{"compound": "lead tin selenide (Pb2SnSe3)", "space_group": "P-3m1", "system": "on the lattice of Pb2SnS3", "method": "GGA-PBE", "remark": "doubtful", "Voigt–Reuss–Hill shear modulus [GPa]": 33.71, "Young's modulus (Voigt–Reuss–Hill average) [GPa]": 87.50, "elastic constant C11 [GPa]": 116.2, "elastic constant C12 [GPa]": 38.74, "elastic constant C13 [GPa]": 61.14, "elastic constant C33 [GPa]": 94.19}
{"compound": "ordered Si0.5Sn0.5", "space_group": "F-43m", "method": "MS2", "average volume per atom [Å³ per atom]": 27}
{"compound": "intermetallic Ag2CuIn", "space_group": "P3m1", "system": "+1.5% biaxial strain in the (0001) plane", "method": "GGA-PBEsol", "lattice parameter a [Å]": 3.020, "unit cell dimension c [Å]": 17.42, "density ρ [g cm⁻³]": 9.511, "mean NN distance [Å]": 2.724, "minimum first-shell distance around Cu [Å]": 2.467, "distance from copper to the furthest atom in its first coordination sphere [Å]": 3.020}
{"compound": "tin zinc hafnium oxide (SnZn3Hf4O12)", "space_group": "Im-3", "method": "MACE-MPA-0 (machine-learned potential)", "incompressibility [GPa]": 190}
{"compound": "In4N3Cl3", "space_group": "Cm", "method": "HSE06@PBE", "remark": "doubtful: the step to a band edge, which was taken from another method's bands, may not hold here", "computed bandgap energy [eV]": 0.4}
{"compound": "silicon carbide", "space_group": "P6_3mc", "system": "+1% biaxial strain in the (0001) plane", "method": "Tersoff (force field)", "average volume per atom [Å³ per atom]": 11, "experiment": "unstrained SiC (R3m): volume = 10.36 Å³/atom (diffraction)"}
{"compound": "ordered ZnIn0.5Al1.5O4", "space_group": "R-3m", "method": "GGA-PBE", "remark": "doubtful: it includes the strain energy of another functional's geometry", "E_form [eV/atom]": -2.3}
{"compound": "tantalum niobium tungsten carbide (Ta2NbWC4)", "space_group": "R3m", "system": "+1.5% shear strain between [1-100] and [11-20]", "method": "GGA-PBEsol", "mean NN distance [Å]": 2.191, "minimum first-shell distance around C [Å]": 2.170, "distance from carbon to the furthest atom in its first coordination sphere [Å]": 2.246}